Computed values

ordered CuGaTe₁.₅Se₀.₅ (C2, monoclinic) by r2SCAN meta-GGA => shear modulus (Hill average) 28.94 GPa, Young's modulus (Hill average) 74.36 GPa, highest zone-centre vibration of the computed cell 222.5 cm⁻¹, energy of mixing from CuGaSe2 and CuGaTe2 in the I-42d structure 12.08 meV/atom, Poisson's ratio (Hill average) 0.284, longitudinal speed of sound in a polycrystal 4.057 km/s
RbGaBr₃ (C2/m, monoclinic) by r2SCAN meta-GGA => mean electron effective mass 0.71 m_e
SrMgAg5 (I-4m2) by DFT-LDA => volume 19.4 Å³/atom
BaSm₂O₃ (P3̄m1, trigonal) by DFT (PBEsol) => volume 16.6 Å³/atom
strontium bromide (Pnma, orthorhombic) by DFT (PBEsol) => volume 33.8 Å³/atom; vs experimental value: volume 37.65 Å³/atom (diffraction)
PbCd₄SeTe₄ (I4/mmm, tetragonal) by HLE17 => density of states within about 0.2 eV of the Fermi level 0.305 states/eV per atom
Lu₂CuAl₃ (Cm, monoclinic) by rev-vdW-DF2 => volume 19.1 Å³/atom
LiBeP (P6̄m2, hexagonal) by HSE06 hybrid DFT => calculated band gap 0.00 eV
RuIrGeSi (P4mm) by PET-OMat-S (machine-learned potential) => elastic constant C11 385.1 GPa, elastic constant C12 103.5 GPa, elastic constant C13 135.2 GPa, elastic constant C33 341.1 GPa, elastic constant C44 -18.91 GPa
AgYZn₄ (P6/mmm, hexagonal) by HSE06 hybrid DFT (remark: without LO-TO splitting) => highest zone-center phonon frequency 193 cm-1
ordered Cs₀.₂₅Rb₀.₂₅K₀.₅I (P2/m, monoclinic) by BEEF-vdW => hole mass (harmonic mean over directions) 1.335 m_e, shear modulus (Hill average) 5.35 GPa, Young's modulus (Hill average) 13.65 GPa, Poisson's ratio (Hill average) 0.275, longitudinal speed of sound in a polycrystal 2.333 km/s
Nb₂IrPt₅ (I4/mmm, tetragonal) by LDA (VWN) => density of states within about 0.4 eV of the Fermi level 0.943 states/eV per atom